evGW@r2SCAN predicts that Al2GaInP4 (space group Pmm2) has a calculated largest energy gap near the Fermi level of 2.124 eV and a calculated electronic gap between occupied and empty levels of 2.124 eV.
When TaBiBa2O6 (R-3) is measured, the band gap is 3.2 eV (film, 40 nm, optical absorption). DD-r2SCANH+SOC gives monoclinic TaBiBa2O6 a calculated largest energy gap near the Fermi level of 3.500 eV and a calculated electronic gap between occupied and empty levels of 3.500 eV.
In the lab, Mg0.5Zn0.5O (alloy) shows a band gap of 4.5 eV (film). SCAN gives the neutral Vac_{Mg} defect in ZnMgO2 (space group P6_3mc) (periodic cell with 32 atoms) a calculated largest energy gap near the Fermi level of 1.683 eV and a calculated electronic gap between occupied and empty levels of 0.123 eV.
HSE06 predicts that Fe substituting for Ir in Mg2IrInO6 (space group R3) (1 in 4) (remark: not the ground state) has a calculated largest energy gap near the Fermi level of 1.044 eV, a calculated electronic gap between occupied and empty levels of 1.044 eV, a net magnetic moment of the simulation cell (spin only) of 9 μ_B and a largest local spin magnetic moment μ_spin of 2.978 μ_B.
HSE06 predicts that Y2ZnMnO6 (space group C2/m) has a calculated largest energy gap near the Fermi level of 3.420 eV, a calculated electronic gap between occupied and empty levels of 3.420 eV and a largest local spin magnetic moment μ_spin of 2.745 μ_B.
HSE06 predicts that the I_{Br} defect in a sheet of NbS2Br2 (substituted fraction x = 1/12) has a calculated largest energy gap near the Fermi level of 2.625 eV and a calculated electronic gap between occupied and empty levels of 2.625 eV.
HSE06+SOC gives the neutral Al_{P} defect in Al4PAs3 (space group I-42m) (periodic cell with 64 atoms) a calculated largest energy gap near the Fermi level of 0.403 eV, a net magnetic moment of the simulation cell (spin only) of 1.994 μ_B, a largest local spin magnetic moment μ_spin of 0.165 μ_B and a max. abs. orbital moment on a single atom of 0.079 μ_B.
DD-r2SCANH predicts that the Li_{Na} defect in BiBa3NaO6 (space group R-3c) (substituted fraction x = 1/4) has a calculated largest energy gap near the Fermi level of 4.593 eV and a calculated electronic gap between occupied and empty levels of 4.593 eV.
B3PW91 predicts that the neutral In_{As} defect (site 7 of 7) in Al5In2As7 (space group Cm) (periodic cell with 42 atoms) (remark: doubtful) has a calculated largest energy gap near the Fermi level of 0.881 eV.
PBEsol predicts that SnCdCu2Se3Te (space group Cm) has a calculated largest energy gap near the Fermi level of 0.349 eV and a calculated electronic gap between occupied and empty levels of 0.000 eV.
r2SCAN predicts that Ge substituting for Al in AgCd2AlS4 (space group I-42m) (1 in 4) has a calculated largest energy gap near the Fermi level of 1.216 eV and a calculated electronic gap between occupied and empty levels of 0.000 eV.
HSE06 gives the Sr_{Cs} defect in HfCs2BrI5 (space group I4mm) (substituted fraction x = 1/8) (remark: doubtful: the k-mesh, or the interpolation on it, may be too coarse) a calculated largest energy gap near the Fermi level of 3.077 eV.
PBEsol predicts that the N_{O} defect (3-fold site) in La2NaC3O9F (space group P-6m2) (substituted fraction x = 1/27) (remark: doubtful) has a calculated largest energy gap near the Fermi level of 2.530 eV.
HISS gives GaZnScO4 (space group Imma) a calculated largest energy gap near the Fermi level of 5.486 eV and a calculated electronic gap between occupied and empty levels of 5.486 eV.
HSE06 gives Zr substituting for Ti (site 2 of 5) in HfTi5N4O6 (space group Cm) (1 in 15) a calculated largest energy gap near the Fermi level of 2.986 eV and a calculated electronic gap between occupied and empty levels of 2.986 eV.
Experiment gives undoped Si3N4 (cubic spinel, Fd-3m) a band gap of 4.8 eV (powder, soft X-ray absorption and emission spectroscopy). DD-RSH-CAM predicts that the Rh_{Si} defect (4-fold site) in gamma-Si3N4 (space group Fd-3m) (doped with 16.7% rhodium) has a calculated largest energy gap near the Fermi level of 1.507 eV, a calculated electronic gap between occupied and empty levels of 0.000 eV, a net magnetic moment of the simulation cell (spin only) of 1 μ_B and a largest local spin magnetic moment μ_spin of 1.035 μ_B.
HSE06 gives ZnCdMgS3 (space group Cm) a calculated largest energy gap near the Fermi level of 3.126 eV and a calculated electronic gap between occupied and empty levels of 3.126 eV.
DSH predicts that Zn5SSe3Te (space group R3m) has a calculated largest energy gap near the Fermi level of 1.749 eV and a calculated electronic gap between occupied and empty levels of 1.749 eV.
HSE06 predicts that the neutral Vac_{Al} defect (site 2 of 6) in Al6NP4As (space group Pm) (periodic cell with 24 atoms) has a calculated largest energy gap near the Fermi level of 0.519 eV and a calculated electronic gap between occupied and empty levels of 0.000 eV.
HSE06 predicts that the neutral S_{Se} defect in Cd2SSe (space group P-4m2) (periodic cell with 32 atoms) has a calculated largest energy gap near the Fermi level of 1.716 eV and a calculated electronic gap between occupied and empty levels of 1.716 eV.
LMBJ gives the neutral H_{i} defect in Zn7HgS8 (space group Cm) (periodic cell with 32 atoms) a calculated largest energy gap near the Fermi level of 1.873 eV and a calculated electronic gap between occupied and empty levels of 0.000 eV.
r2SCAN+rVV10 gives a neutral vanadium interstitial in Al2VCl8 (space group C2/c) (periodic cell with 44 atoms) a calculated largest energy gap near the Fermi level of 1.174 eV and a calculated electronic gap between occupied and empty levels of 1.174 eV.
HSE06 gives the K_{Ra} defect in Al2RaTe4 (space group I422) (substituted fraction x = 1/4) a calculated largest energy gap near the Fermi level of 2.420 eV and a calculated electronic gap between occupied and empty levels of 0.000 eV.
HISS predicts that NiSe2O5 (space group C2/c) has a calculated largest energy gap near the Fermi level of 5.549 eV, a calculated electronic gap between occupied and empty levels of 5.549 eV and a largest local spin magnetic moment μ_spin of 1.798 μ_B.
HSE06 gives the neutral Vac_{Mg} defect (site 2 of 2) in MnMg3O4 (space group Cmmm) (periodic cell with 32 atoms) (remark: doubtful) a calculated largest energy gap near the Fermi level of 2.139 eV.
r2SCAN predicts that TaLuO4 (space group P2_1/c) has a calculated largest energy gap near the Fermi level of 4.200 eV and a calculated electronic gap between occupied and empty levels of 4.200 eV.
DD-RSH-CAM predicts that the Hg_{Cd} defect in ZnCdRb2F6 (space group Fm-3m) (substituted fraction x = 1/4) has a calculated largest energy gap near the Fermi level of 8.282 eV and a calculated electronic gap between occupied and empty levels of 8.282 eV.
PBEsol predicts that the Sb_{Se} defect (site 1 of 3) in ZnBe2Se3 (space group Cc) (substituted fraction x = 1/18) (remark: doubtful: the moment doesn't fit the electron count, so bands are partly filled on this k-mesh) has a calculated largest energy gap near the Fermi level of 1.858 eV and a calculated electronic gap between occupied and empty levels of 0.000 eV.
TASK predicts that a neutral Te vacancy (next to 3 Cd and 3 Pb) in Pb2CdTe3 (space group P-3m1) (24-atom cell) has a calculated largest energy gap near the Fermi level of 0.906 eV and a calculated electronic gap between occupied and empty levels of 0.137 eV.
In experiments on Ca3GeO (Imma), the band gap is 0.8 eV (powder, diffuse reflectance). HSE06 gives cubic inverse perovskite Ca3GeO a calculated largest energy gap near the Fermi level of 0.512 eV and a calculated electronic gap between occupied and empty levels of 0.512 eV.
Measurements on undoped Sb2SeTe2 (R-3m) find a band gap of 0.34 eV (296 K, optical transmission). TASK predicts that the Cl_{Te} defect in tetradymite-type Sb2SeTe2 (substituted fraction x = 1/14) has a calculated largest energy gap near the Fermi level of 0.592 eV and a calculated electronic gap between occupied and empty levels of 0.000 eV.
PBEsol gives the Ge_{Ga} defect in AlGa2As3 (space group I-4m2) (-1.2% biaxial strain in the (001) plane, 1/10 doping) a calculated largest energy gap near the Fermi level of 0.627 eV and a calculated electronic gap between occupied and empty levels of 0.000 eV.